{"compound": "Li2TaNbO6", "space_group": "R-3, No. 148", "system": "-1% biaxial strain in the (0001) plane", "method": "PET-OMat-S (machine-learned potential)", "volume [Å³ per atom]": 11}
{"compound": "Sn2SSe", "space_group": "Pmm2", "method": "revPBE", "volume [Å³ per atom]": 28}
{"compound": "CdZn2SeTe2", "space_group": "Cm", "system": "-1.2% biaxial strain in the (010) plane", "method": "PET-OMat-S (machine-learned potential)", "volume [Å³ per atom]": 29}
{"compound": "SnSiGe2", "space_group": "I-42d", "system": "+2% uniaxial strain along [001]", "method": "PET-MAD-S 1.6 (machine-learned potential)", "volume [Å³ per atom]": 25}
{"compound": "Bi", "space_group": "I41/amd, No. 141", "method": "DFT-LDA", "volume [Å³ per atom]": 32, "observed": "Bi (R-3m): volume 34.99 Å³/atom (4 K, diffraction)"}
{"compound": "Rh3Pb2S2", "space_group": "R-3m, No. 166", "method": "optB88-vdW", "volume [Å³ per atom]": 19}
{"compound": "Hg4Sn2S4TeSe", "space_group": "Amm2, No. 38", "method": "PET-OMAD-S (machine-learned potential)", "volume [Å³ per atom]": 23}
{"compound": "GeSi3O8", "space_group": "Fmm2", "method": "rigid-ion Morse (force field)", "volume [Å³ per atom]": 19}
{"compound": "ScTe", "space_group": "P63mc", "method": "DFT (PBEsol)", "volume [Å³ per atom]": 32, "observed": "ScTe (P63/mmc): volume 24.71 Å³/atom (293 K, diffraction)"}
{"compound": "AlAsNP", "space_group": "P3m1, No. 156", "method": "rev-vdW-DF2", "volume [Å³ per atom]": 18}
{"compound": "γ-CuCl", "system": "started as R3m", "method": "GFN1-xTB (tight binding)", "volume [Å³ per atom]": 21, "observed": "volume 19.90 Å³/atom (diffraction)"}
{"compound": "BaAg2ZrTe4", "space_group": "Cmm2, No. 35", "system": "at 2 GPa", "method": "MACE-MPA-0 (machine-learned potential)", "volume [Å³ per atom]": 33}
{"compound": "HfPbGeSiO8", "space_group": "P-1, No. 2", "method": "PET-MAD-S 1.6 (machine-learned potential)", "volume [Å³ per atom]": 11}
{"compound": "HfZrO4", "space_group": "C2/m, No. 12", "method": "SevenNet-0 (machine-learned potential)", "volume [Å³ per atom]": 15}
{"compound": "wurtzite CdS", "system": "-2.4% uniaxial strain along [0001]", "method": "PBE+D3", "volume [Å³ per atom]": 25, "observed": "unstrained CdS (P63mc): volume 25.12 Å³/atom (diffraction)"}
{"compound": "Au4NCl", "space_group": "I-4m2", "system": "at 4 GPa", "method": "DFT (PBEsol)", "volume [Å³ per atom]": 17}
{"compound": "diamond-cubic Ge", "space_group": "Fd-3m, No. 227", "method": "r2SCAN meta-GGA", "volume [Å³ per atom]": 23, "observed": "volume 22.64 Å³/atom (298 K, diffraction)"}
{"compound": "CuNi2O3", "space_group": "C2/m, No. 12", "system": "-2.4% uniaxial strain along [001]", "method": "DFT (PBEsol)", "volume [Å³ per atom]": 9}
{"compound": "HfNb2TiC4", "space_group": "C2/m, No. 12", "system": "-1% biaxial strain in the (100) plane", "method": "MACE-MPA-0 (machine-learned potential)", "volume [Å³ per atom]": 11}
{"compound": "Cs4Si3Se3", "space_group": "Fmm2", "method": "DFT (PBEsol)", "volume [Å³ per atom]": 37}
{"compound": "thortveitite-type In2Ge2O7", "system": "+1% uniaxial strain along [001]", "method": "PET-OMat-S (machine-learned potential)", "volume [Å³ per atom]": 14, "observed": "unstrained In2Ge2O7 (C2/m): volume 12.73 Å³/atom (300 K, diffraction)"}
{"compound": "Nb5MoN6", "space_group": "P-6m2, No. 187", "system": "-3% biaxial strain in the (0001) plane", "method": "CHGNet 0.3.0 (machine-learned potential)", "volume [Å³ per atom]": 11}
{"compound": "Ta3Mn3Sb2", "space_group": "Pmm2, No. 25", "system": "-2.4% biaxial strain in the (010) plane", "method": "PET-OMat-S (machine-learned potential)", "volume [Å³ per atom]": 16}
{"compound": "TiSi2O6", "space_group": "C222, No. 21", "system": "-0.8% uniaxial strain along [010]", "method": "DFT (PBE)", "volume [Å³ per atom]": 16}
{"compound": "Pb2SnS2Se", "space_group": "I4mm, No. 107", "method": "r2SCAN+rVV10", "volume [Å³ per atom]": 27}
{"compound": "AgAsO3", "space_group": "C2/c, No. 15", "method": "DFT (PBE)", "volume [Å³ per atom]": 16, "observed": "AgAsO3 (Pca21): volume 13.57 Å³/atom (diffraction)"}
{"compound": "rock-salt GeC", "system": "-3% biaxial strain in the (001) plane", "method": "DFT-LDA", "volume [Å³ per atom]": 10}
{"compound": "Si3GeSn2", "space_group": "F222", "method": "MACE-MPA-0 (machine-learned potential)", "volume [Å³ per atom]": 20}
{"compound": "CuNbO3", "space_group": "R-3c, No. 167", "system": "+1% biaxial strain in the (0001) plane", "method": "SevenNet-l3i5+D3(BJ) (machine-learned potential)", "volume [Å³ per atom]": 11, "observed": "unstrained CuNbO3 (C2/m): volume 13.54 Å³/atom (diffraction)"}
{"compound": "PtFe4O5", "space_group": "P2/m", "method": "PBE+U", "volume [Å³ per atom]": 13}
{"compound": "Fe3Co2", "space_group": "Fmmm, No. 69", "method": "DFT (PBEsol)", "volume [Å³ per atom]": 11}
{"compound": "Sn4Ge2Se3Te3", "space_group": "P2/m", "system": "at 8 GPa", "method": "r2SCAN meta-GGA", "volume [Å³ per atom]": 25}